When TiO2-II (Pbcn) (-1% uniaxial strain along [001]) is calculated with PBEsol, the E_strained − E_unstrained is 0.849 meV/atom and the uniaxial stress (tension positive) is -2.621 GPa.
We ran LDA on a 2D form of InTe and found that its minimum optical phonon frequency ω_min at the Γ point (imaginary modes negative) is 32.20 cm^-1.
When orthorhombic GaAl2As3 (Imm2) is calculated with PET-MAD-S 1.6 (machine-learned potential), the minimum optical phonon frequency ω_min at the Γ point (imaginary modes negative) is 88.50 cm^-1.
When LiBiO3 (R-3c) is calculated with PBE, the mass per unit volume is 7.074 g cm⁻³, the mean nearest-neighbour (NN) spacing is 1.967 Å, the cell length a is 5.450 Å, the cell parameter along the c axis is 14.45 Å and the mean bond length between the Bi site and its 6 nearest neighbours is 2.137 Å.
When 4H-SiC (+1% uniaxial deformation along [11-20]) is calculated with PBEsol, the avg. transverse strain εT is -0.156 %.
When orthorhombic PbAl2HfO6 (Imm2) is calculated with r2SCAN, the theoretical smallest valence-to-conduction band gap at the same k-point is 3.844 eV.
When monoclinic TiCl4 (P2/c) is calculated with LDA (remark: doubtful), the electron effective mass m* is 4.01 m0.
When HfWCo (Fmmm) is calculated with AM05, the density of states N(E) averaged over approximately EF ± 0.2 eV is 0.797 states/eV per atom.
We ran r2SCAN on a 2D form of BiAsSeTe2 (remark: doubtful) and found that its IP is 5.37 eV.
In experiments on CrTe (P63/mmc), the saturation moment per atom is 1.25 μB. When NiAs-type CrTe is calculated with PBEsol, the magnetic moment per atom is 1.68 μB per atom.
When cubic MnFe (Pm-3m) is calculated with PBE, the mean atomic volume is 11.1 Å3/atom.
Experiment gives BaZrO3 (Pm-3m) a volume of 14.73 Å³/atom (diffraction). We ran r2SCAN on cubic BaZrO3 (Pm-3m) and found that its mean atomic volume is 14.9 Å3/atom.
We ran MACE-MPA-0 (machine-learned potential) on stannite-type Cu2HgSiTe4 (-3.6% (001) biaxial strain, out-of-plane dimension fixed) and found that its minimum optical phonon frequency ω_min at the Γ point (imaginary modes negative) is 33.54 cm^-1.
When LuAg (Pm-3m) is calculated with PET-MAD-S 1.6 (machine-learned potential), the G_Hill is 30.58 GPa, the Young's modulus E in the Hill approximation is 80.82 GPa, the elastic stiffness coefficient c11 is 103.2 GPa, the elastic stiffness coefficient c12 is 61.74 GPa, the elastic stiffness coefficient c44 is 39.71 GPa and the Poisson's ratio from the Hill-averaged bulk and shear moduli is 0.322.
When monoclinic HfW2NbO8 (P2/m) is calculated with PBEsol, the E_form is -2.44 eV atom⁻¹.
When Zn3SiO5 (R3m) is calculated with rigid-ion Morse (force field), the mean atomic volume is 11.5 Å3/atom.